Simulation summary

crystal & space group & case & expt. & method & remark & result \\
\hline
HgAs2O6 & P-31m, trigonal & - & - & DFT-PBEsol & - & bulk modulus B 139 GPa \\
AgSn8Sb & C222 & - & - & DFT-PBE & - & cell volume per atom 28.8 A^3/atom \\
BaSrCuO3 & Imm2, orthorhombic & -2% (001) biaxial strain & - & DFT-PBE & - & strain energy 6.551 meV per atom; average in-plane normal stress (+ tensile, − compressive) -3.238 GPa \\
InGaO3 & R-3 & -1.6% uniaxial strain along [1-100] & - & DFT-PBE & - & CBM effective mass 0.18 m0 \\
Ba2Cu3As2O2 & I4/mmm, tetragonal & - & - & DFT-PBE & - & computed band gap 0.00 eV \\
PTO & R3m, rhombohedral & [0001] axis strained uniaxially by -2% & - & MACE-MPA-0 (machine-learned potential) & - & strain energy 2.689 meV per atom; uniaxial normal stress (compression negative) -3.319 GPa \\
Mn2BiAs & P-6m2 & - & - & SevenNet-l3i5 (machine-learned potential) & - & Hill-averaged shear modulus GH 27.32 GPa; Hill Young's modulus EH 71.70 GPa; second-order elastic constant C11 89.81 GPa; second-order elastic constant C12 55.63 GPa; second-order elastic constant C13 48.77 GPa; second-order elastic constant C33 88.01 GPa \\
Hf4ZrN5 & R-3m, rhombohedral & [11-20] axis strained uniaxially by +1% & - & DFT-PBEsol & - & computed band gap 0.00 eV \\
scandium tantalate & P-4m2, tetragonal & under 5 GPa & - & DFT (LDA) & - & lattice parameter a 3.428 Å; length of lattice vector c 5.017 Å; ρ_calc 8.165 g/cm^3; ΔV/V0 -2.204 % \\
HfWC2 & R-3m, rhombohedral & +2.4% (11-20) biaxial strain & - & DFT-r2SCAN & - & density of states within about 0.2 eV of the Fermi energy 0.268 states/eV per atom; Fermi velocity averaged over the Fermi surface 6.220 10⁵ m/s; average in-plane normal stress (+ tensile, − compressive) 14.88 GPa \\
GeSi3 & P3m1, trigonal & -1% (10-10) biaxial strain & - & Tersoff (force field) & - & strain energy 2.486 meV per atom; average in-plane normal stress (+ tensile, − compressive) -1.945 GPa \\
SrBi2O6 & P-31m, trigonal & [0001] axis strained uniaxially by -3% & unstrained SrBi2O6 (P-31m): volume 15.77 Å³/atom (diffraction) & BLYP & - & cell volume per atom 17.5 A^3/atom \\
Bi2TeSe & P3m1, trigonal & - & - & PBE+D3 & doubtful: it includes the strain energy of another functional's geometry & E_form -0.27 eV per atom \\
CdCrO3 & Pnma & - & - & DFT-r2SCAN & - & net magnetization 0.40 μB/atom \\
alpha-cristobalite silica & P41212, tetragonal & - & volume 14.35 Å³/atom (diffraction) & optB88-vdW & - & cell volume per atom 12.6 A^3/atom \\
Mg3B2S6 & Pnnm, orthorhombic & - & - & MACE-MPA-0 (machine-learned potential) & - & lowest Γ-point phonon frequency excluding acoustic modes (imaginary reported as negative) 68.64 1/cm \\